r²SCAN run on orthorhombic Al2Sr3N4 [Pnna, #52] finished: bulk modulus = 94 GPa
HSEsol run on Al32Si16Te15Se [P-4] finished: calculated bandgap energy = 1.49 eV
HSE run on CdAu2F8 [P4/mcc] finished: calculated smallest direct gap = 3.95 eV
r2SCAN+rVV10 run on monoclinic BiTeSe [C2/m, #12] finished: ΔE for the lowest-energy site swap of two unlike atoms = 1.34 eV
derived from HSE06, and from the study of doping limits (r2SCAN+rVV10, against HSE06's band edges) run on tetragonal GaHg2AgTe4 [I-42m, #121] finished: width of the Fermi-level window between the doping limits = 0.48 eV
the study of adsorption in HSE06 (starting from r2SCAN's structures) run on D0a Cu3Ti (021) finished: S adsorption energy (HSE06) = -2.569 eV
r²SCAN run on monoclinic Mo3Bi10O24 [C2, #5] finished: mass per unit volume = 7.87 g/cm3, E_compound − E_competing phases = -4 meV/atom, E_coh = 4.54 eV/atom
r2SCAN+rVV10 run on rocksalt lutetium monotelluride [Fm-3m, #225] finished: net magnetization = 0.00 μB/atom
r²SCAN run on MnCo6Al5 [Cmmm], (010) surface finished: work function Φ = 4.88 eV
r2SCAN+rVV10 run on tetragonal Ti2Sr2O5Cl2 [I4/mmm, #139] finished: V/N = 16.3 A^3/atom
r²SCAN run on tetragonal InCo2Zr2 (310) [P4/mbm, #127] finished: work function Φ = 3.97 eV
r²SCAN run on orthorhombic Sn3Fe2Mn [Cmmm, #65] finished: bulk modulus = 67 GPa
r²SCAN run on A15 GaMo3 (111) [Pm-3n, #223] finished: work function Φ = 4.11 eV
HSE run on alpha-stannous pyrophosphate finished: V/N = 16.3 A^3/atom; vs experimental value: Sn2P2O7 (P-1): volume = 15.01 Å³/atom (93 K, diffraction)
G0W0@r2SCAN run on Ge3Si13 [P1] finished: calculated electronic energy gap Eg in the G0W0 approximation = 1.25 eV
DD-r2SCANH with spin-orbit coupling run on cinnabar (HgS) [P3221] finished: Eg^dir − Eg (DD-r2SCANH) = 0.07 eV
r²SCAN run on hexagonal HfSe [P-6m2, #187] finished: mass per unit volume = 11.06 g/cm3, E_compound − E_competing phases = -61 meV/atom, E_coh = 5.78 eV/atom, total density of states (TDOS) at EF = 0.06 per eV per atom
r²SCAN run on cubic Al (aluminum) [Fm-3m, #225] finished: mean specific surface energy of the Wulff polyhedron = 0.995 J/m^2, ECS flatness = 1, elongation of the crystal's equilibrium form = 1, sphericity of the Wulff shape = 0.94, E_f of a 5 nm nanoparticle = 0.128 eV/atom; vs experimental value: mean surface energy = 1.14 J/m² (fcc)
G0W0 with spin-orbit coupling run on monoclinic InBiS [C2/m, #12] finished: calculated bandgap energy = 0.65 eV
GGA-PBEsol run on tetragonal Pd2Rh [I4/mmm, #139] finished: bulk modulus = 219 GPa
r²SCAN run on tetragonal InZn4Cu15 (112) [P4/mmm, #123] finished: γ_surf = 1.49 J/m^2
r²SCAN run on MgZn2P2 [P-3m1], (0001) surface finished: VBM depth below vacuum = 4.51 eV
r²SCAN run on monoclinic Cd2As2O7 (cadmium pyroarsenate) [C2/c, #15] finished: net magnetization = 0.00 μB/atom
r2SCANh run on tetragonal Ta7Rh8Sr16AsO48 [I4/m, #87] finished: V/N = 12.3 A^3/atom